Formula, Space group, Case, Theory, Remark, Result, expt.
LaAgO, P4/nmm, -, r²SCAN, -, lattice constant a 4.039 Å; lattice constant c 7.869 Å; density 6.798 g/cm³; mean distance to the nearest neighbour 2.589 Å; mean distance from La to its 4 nearest neighbours 2.366 Å, -
tetragonal In2AlN3, I-4m2, under biaxial strain of +1.5% in the (001) plane, r²SCAN, -, lattice constant a 3.421 Å; lattice constant c 14.18 Å; density 5.974 g/cm³; mean distance to the nearest neighbour 2.047 Å; shortest distance from N to its first shell of neighbours 1.944 Å; longest distance from N to its first shell of neighbours 2.160 Å, -
orthorhombic CdHg3ZnSe5, Imm2, -, r²SCAN, -, lattice constant a 4.276 Å; lattice constant b 4.276 Å; lattice constant c 30.55 Å; density 6.984 g/cm³; mean distance to the nearest neighbour 2.609 Å; shortest distance from Cd to its first shell of neighbours 2.647 Å, -
orthorhombic In6PAs5, C222, -, r²SCAN, -, lattice constant a 6.075 Å; lattice constant b 18.22 Å; lattice constant c 6.075 Å; density 5.406 g/cm³; mean distance to the nearest neighbour 2.613 Å; mean distance from As to its 4 nearest neighbours 2.641 Å, -
hexagonal MoN2, P6_3/mmc, external pressure of 15 GPa, r²SCAN, -, lattice constant a 2.867 Å; lattice constant c 7.670 Å; density 7.542 g/cm³; mean distance to the nearest neighbour 1.599 Å; shortest distance from N to its first shell of neighbours 1.366 Å; longest distance from N to its first shell of neighbours 1.366 Å, -
tetragonal AlB3N4, P-4m2, uniaxially strained by -1.5% along [110], r²SCAN, -, lattice constant a 2.657 Å; lattice constant c 7.788 Å; density 3.488 g/cm³; mean distance to the nearest neighbour 1.622 Å; shortest distance from N to its first shell of neighbours 1.594 Å; longest distance from N to its first shell of neighbours 1.602 Å, -
tetragonal CdZnGe2Bi4, I-4, -, r²SCAN, -, lattice constant a 6.470 Å; lattice constant c 12.70 Å; density 7.243 g/cm³; mean distance to the nearest neighbour 2.762 Å; shortest distance from Bi to its first shell of neighbours 2.739 Å; longest distance from Bi to its first shell of neighbours 2.872 Å, -
monoclinic ordered In1.5Al0.5Se3, Cm, -, r²SCAN+D3(BJ), -, lattice constant a 6.876 Å; lattice constant b 3.922 Å; lattice constant c 19.30 Å; density 5.429 g/cm³; mean distance to the nearest neighbour 2.553 Å; β of the conventional cell 96.69 °, -
LaY2NC2, P-3m1, -2% biaxial strain in the (0001) plane, r²SCAN, -, lattice constant a 3.537 Å; lattice constant c 9.223 Å; density 5.896 g/cm³; mean distance to the nearest neighbour 2.528 Å; shortest distance from Y to its first shell of neighbours 2.472 Å; longest distance from Y to its first shell of neighbours 2.550 Å, -
ScPdSi, P-6m2, -, r²SCAN, -, lattice constant a 4.244 Å; lattice constant c 6.373 Å; density 5.996 g/cm³; mean distance to the nearest neighbour 2.594 Å, -
trigonal CaMn2As2, P-3m1, under biaxial strain of +1% in the (0001) plane, r²SCAN, not the ground state, lattice constant a 4.328 Å; lattice constant c 7.024 Å; density 4.369 g/cm³; mean distance to the nearest neighbour 2.711 Å; shortest distance from Mn to its first shell of neighbours 2.621 Å; longest distance from Mn to its first shell of neighbours 2.666 Å, "unstrained CaMn2As2 (trigonal CaAl2Si2-type, P-3m1): a = 4.238, c = 7.033 Å (300 K, hexagonal setting, powder XRD Rietveld)"
InGa3AlSb5, R3m, -, r²SCAN, -, lattice constant a 4.402 Å; lattice constant c 54.03 Å; density 5.274 g/cm³; mean distance to the nearest neighbour 2.674 Å, -
Cu3Au-type Pt3Sn, -, -, r²SCAN, -, lattice constant a 4.025 Å; density 17.92 g/cm³; mean distance to the nearest neighbour 2.846 Å; mean distance from Pt to its 12 nearest neighbours 2.846 Å, a = 4 Å (L1_2)
tetragonal Rh4Ni, I4/m, -, r²SCAN, -, lattice constant a 5.926 Å; lattice constant c 3.741 Å; density 11.89 g/cm³; mean distance to the nearest neighbour 2.632 Å, -
In2Sn, P63/mmc, -, r²SCAN, "doubtful: the k-mesh, or the interpolation on it, may be too coarse", lattice constant a 5.466 Å; lattice constant c 6.244 Å, -
rhombohedral Na2SrPbCl6, R3, -, r²SCAN, -, lattice constant a 7.204 Å; lattice constant c 19.08 Å; density 3.216 g/cm³; mean distance to the nearest neighbour 2.787 Å, -
orthorhombic Nb5Ag, Cmmm, uniaxially strained by +3% along [100], r²SCAN, -, lattice constant a 4.828 Å; lattice constant b 13.45 Å; lattice constant c 3.334 Å; density 8.783 g/cm³; mean distance to the nearest neighbour 2.764 Å; shortest distance from Nb to its first shell of neighbours 2.734 Å, -
ferroelectric LiNbO3, -, uniaxially strained by +2.4% along [0001], r²SCAN, -, lattice constant a 5.107 Å; lattice constant c 14.22 Å; density 4.586 g/cm³; mean distance to the nearest neighbour 1.911 Å; shortest distance from O to its first shell of neighbours 1.875 Å; longest distance from O to its first shell of neighbours 2.245 Å, "unstrained LiNbO3 (R3c): a = 5.148, c = 13.863 Å (hexagonal axes), density = 4.61 g/cm³"
orthorhombic Mg2GeO4, Imma, -, r²SCAN, -, lattice constant a 5.818 Å; lattice constant b 11.76 Å; lattice constant c 8.383 Å; density 4.289 g/cm³; mean distance to the nearest neighbour 1.863 Å; shortest distance from O to its first shell of neighbours 1.755 Å, "Mg2GeO4 (olivine, Pnma): density = 4.029 g/cm³ (single crystal, 298 K)"
trigonal ZrV2S4Se2, P-3m1, under biaxial strain of -2.25% in the (0001) plane, rVV10, -, lattice constant a 3.428 Å; lattice constant c 17.83 Å; density 4.385 g/cm³; mean distance to the nearest neighbour 2.471 Å; shortest distance from V to its first shell of neighbours 2.379 Å; longest distance from V to its first shell of neighbours 2.557 Å, -
rhombohedral SnZnSe2, R3m, external pressure of 1 GPa, r²SCAN+D3(BJ), -, lattice constant a 3.941 Å; lattice constant c 23.40 Å; density 5.412 g/cm³; mean distance to the nearest neighbour 2.535 Å; shortest distance from Zn to its first shell of neighbours 2.369 Å; longest distance from Zn to its first shell of neighbours 2.369 Å, -
monoclinic Ga2S3, C2/m, -, r²SCAN+D3(BJ), -, lattice constant a 13.39 Å; lattice constant b 3.688 Å; lattice constant c 9.171 Å; density 3.485 g/cm³; mean distance to the nearest neighbour 2.241 Å; β of the conventional cell 97.57 °, Ga2S3 (α): density = 3.65 g/cm³
tetragonal VGeO4, I-4, uniaxially strained by -3% along [001], HSE, -, lattice constant a 5.276 Å; lattice constant c 7.890 Å; density 2.836 g/cm³; mean distance to the nearest neighbour 1.747 Å; shortest distance from Ge to its first shell of neighbours 1.743 Å; longest distance from Ge to its first shell of neighbours 1.743 Å, -
tetragonal HfTiSi2S8, I-4m2, -, r²SCAN, -, lattice constant a 8.117 Å; lattice constant c 7.337 Å; density 3.703 g/cm³; mean distance to the nearest neighbour 2.194 Å; shortest distance from Ti to its first shell of neighbours 2.574 Å; longest distance from Ti to its first shell of neighbours 2.599 Å, -